Task: estimate the r2SCAN result for Pd substituting for Au in beta-Ti3Au [Pm-3n] (1 in 16).
Answer: length of lattice vector a 5.080 Å, ⟨d⟩ from the doped site to its 12 NNs 2.823 Å and per-atom volume change ΔV/V0 -0.144 %

Q: What does PBEsol give for Bi substituting for Cr (site 2 of 2) in Cr2MoVO6 [R3] (1 in 8)?
A: The length of lattice vector a is 4.861 Å, the c is 14.60 Å, the ⟨d⟩ from the doped site to its 6 NNs is 2.285 Å and the per-atom volume change ΔV/V0 is 5.249 %.

Q: What does r2SCAN give for a silver dopant on a calcium site in brownmillerite dicalcium aluminate (1 out of 8)?
A: The length of lattice vector a is 14.25 Å, the b-axis length is 5.420 Å, the c is 5.256 Å, the ⟨d⟩ from the doped site to its 7 NNs is 2.431 Å and the per-atom volume change ΔV/V0 is -0.028 %.

Task: estimate the r2SCAN result for Rh substituting for Fe in Fe3Ge [Pm-3m] (1 in 24).
Answer: length of lattice vector a 3.678 Å, ⟨d⟩ from the doped site to its 12 NNs 2.630 Å and per-atom volume change ΔV/V0 0.952 %

Task: estimate the r2SCAN result for Fe3Pd4Ni [C2/m].
Answer: length of lattice vector a 5.410 Å, b-axis length 5.411 Å and c 7.857 Å

Q: What does r2SCAN give for a cadmium dopant on an indium site (next to 4 As) in In5As3S3 [Pm] (1 out of 15)?
A: The length of lattice vector a is 4.150 Å, the b-axis length is 12.57 Å, the c is 6.031 Å, the ⟨d⟩ from the doped site to its 4 NNs is 2.614 Å and the per-atom volume change ΔV/V0 is -0.096 %.

Q: What does PBEsol give for Mn substituting for Ni (6-fold site) in ScNi5 [P6/mmm] (3.33% Mn)?
A: The length of lattice vector a is 4.689 Å, the c is 3.911 Å, the ⟨d⟩ from the doped site to its 6 NNs is 2.398 Å and the per-atom volume change ΔV/V0 is 0.654 %.

Experiment gives KSbP2O8 (R-3) a = 4.762, c = 25.409 Å.
Q: What does r2SCAN give for KSbP2O8 [R-3]?
A: The length of lattice vector a is 4.783 Å and the c is 25.45 Å.

Task: estimate the r2SCAN result for Ge4C [R-3m].
Answer: length of lattice vector a 3.726 Å, c 46.00 Å, density 5.450 g/cc, mean nearest-neighbour distance 2.183 Å and min. internuclear distance 1.989 Å

Task: estimate the r2SCAN result for a tin dopant on a gallium site (next to 8 Ga and 4 Mg) in MgGa6Al [P4/mmm] (x_Sn = 16.7%).
Answer: length of lattice vector a 4.336 Å, c 8.051 Å, ⟨d⟩ from the doped site to its 12 NNs 3.072 Å and per-atom volume change ΔV/V0 8.028 %

Task: estimate the r2SCAN result for Ba4SrAu5 [P4/mmm].
Answer: length of lattice vector a 3.962 Å, c 19.68 Å, density 8.716 g/cc, mean nearest-neighbour distance 3.403 Å and min. internuclear distance 3.308 Å

Q: What does r2SCAN give for a cadmium dopant on a gallium site (14-fold site) in ScRuGa3 [Pm-3m] (1 out of 18)?
A: The length of lattice vector a is 6.231 Å, the ⟨d⟩ from the doped site to its 14 NNs is 3.106 Å and the per-atom volume change ΔV/V0 is 0.720 %.

Task: estimate the rVV10 result for arsenic monosulfide [P2_12_12_1].
Answer: length of lattice vector a 5.633 Å, b-axis length 8.262 Å and c 9.299 Å

Task: estimate the r2SCAN result for a lead dopant on an aluminum site (next to 6 Al, 4 Ni and 4 Ru) in RuRhNiAl3 [P4mm] (x_Pb = 16.7%).
Answer: length of lattice vector a 3.033 Å, c 8.868 Å, ⟨d⟩ from the doped site to its 14 NNs 2.814 Å and per-atom volume change ΔV/V0 6.429 %

Experimentally, La2W3O12 (C2/c) has a = 7.873, b = 11.841, c = 11.654 Å (on the paper's own axes).
Q: What does r2SCAN give for lanthanum(III) tungstate [C2/c]?
A: The length of lattice vector a is 7.902 Å, the b-axis length is 11.84 Å, the c is 11.71 Å and the angle β between the conventional lattice vectors a and c is 109.4 deg.

Q: What does r2SCAN give for a platinum dopant on a palladium site in BaPdZn2 [Cmcm] (1 out of 8)?
A: The length of lattice vector a is 4.206 Å, the b-axis length is 11.60 Å, the c is 7.676 Å, the ⟨d⟩ from the doped site to its 6 NNs is 2.600 Å and the per-atom volume change ΔV/V0 is -0.047 %.

Task: estimate the r2SCAN result for Ba2Mg3Si4 [P-1].
Answer: length of lattice vector a 4.631 Å, b-axis length 6.469 Å and c 15.68 Å

Experiment gives YVO4 (I41/amd) a = 7.105, c = 6.29 Å (wakefieldite).
Task: estimate the HSE06 result for zircon-type yttrium orthovanadate.
Answer: length of lattice vector a 7.124 Å and c 6.262 Å

Task: estimate the r2SCAN result for an antimony dopant on a tellurium site (site 1 of 2) in ScInTe2 [R3m] (1 out of 14).
Answer: length of lattice vector a 4.198 Å, c 24.30 Å, ⟨d⟩ from the doped site to its 3 NNs 2.964 Å and per-atom volume change ΔV/V0 -0.763 %

Task: estimate the HSE06 result for an antimony dopant on a selenium site in Mg2ZnSSe2 [Cmc2_1] (1 out of 16).
Answer: length of lattice vector a 12.43 Å, b-axis length 7.135 Å, c 6.580 Å, ⟨d⟩ from the doped site to its 4 NNs 2.751 Å and per-atom volume change ΔV/V0 1.156 %

Task: estimate the PBEsol result for PbCd4SeTe4 [Fmmm].
Answer: length of lattice vector a 6.012 Å, b-axis length 6.013 Å, c 30.17 Å, density 7.591 g/cc, mean nearest-neighbour distance 2.954 Å and average distance from Pb to its 6 nearest neighbors 3.045 Å

Task: estimate the r2SCAN result for CrPd12Sn3 [P4/mmm].
Answer: length of lattice vector a 3.991 Å and c 15.78 Å

Q: What does r2SCAN+D3(BJ) give for Ta2W2S7Te [P1]?
A: The length of lattice vector a is 3.234 Å, the b-axis length is 5.713 Å and the c is 13.12 Å.

In the lab, Cu2Al3 (P-3m1) shows a = 4.106, c = 5.094 Å (τ3).
Task: estimate the r2SCAN result for Cu2Al3 [P-3m1].
Answer: length of lattice vector a 4.102 Å and c 4.995 Å

Q: What does r2SCAN give for Mg4NbRh5 [P4/mmm]?
A: The length of lattice vector a is 3.137 Å, the c is 15.38 Å, the density is 7.731 g/cc, the mean nearest-neighbour distance is 2.663 Å and the min. internuclear distance is 2.641 Å.

Q: What does r2SCAN give for a chromium dopant on a silicon site (site 3 of 3) in moissanite-6H (silicon carbide) (1 out of 24)?
A: The length of lattice vector a is 3.085 Å, the c is 15.13 Å, the ⟨d⟩ from the doped site to its 4 NNs is 1.948 Å and the per-atom volume change ΔV/V0 is 0.603 %.

Task: estimate the r2SCAN result for a tellurium dopant on a phosphorus site in chalcopyrite cadmium tin phosphide (1 out of 16).
Answer: length of lattice vector a 5.987 Å, c 11.74 Å, ⟨d⟩ from the doped site to its 4 NNs 2.859 Å and per-atom volume change ΔV/V0 3.060 %

Task: estimate the r2SCAN result for Mg3RhCu2 [P4/mmm].
Answer: length of lattice vector a 3.140 Å, c 9.152 Å, density 5.573 g/cc, mean nearest-neighbour distance 2.684 Å and min. internuclear distance 2.664 Å

Task: estimate the PBEsol result for Gd2Pd6In [P-3m1].
Answer: length of lattice vector a 5.662 Å, c 6.003 Å, density 10.64 g/cc, mean nearest-neighbour distance 2.671 Å and average distance from Gd to its 15 nearest neighbors 3.221 Å

Q: What does PBEsol give for a tungsten dopant on an aluminum site in Heusler TiCo2Al [Fm-3m] (1 out of 8)?
A: The length of lattice vector a is 5.795 Å, the ⟨d⟩ from the doped site to its 8 NNs is 2.472 Å and the per-atom volume change ΔV/V0 is 1.740 %.

Task: estimate the r2SCAN result for RhCo2Pt [I-4m2].
Answer: length of lattice vector a 3.723 Å, c 7.512 Å, density 13.26 g/cc, mean nearest-neighbour distance 2.633 Å and min. internuclear distance 2.633 Å

Q: What does r2SCAN give for Ca3Mg4 [I4/mmm]?
A: The length of lattice vector a is 3.759 Å, the c is 29.94 Å, the density is 1.707 g/cc, the mean nearest-neighbour distance is 3.244 Å and the min. internuclear distance is 3.082 Å.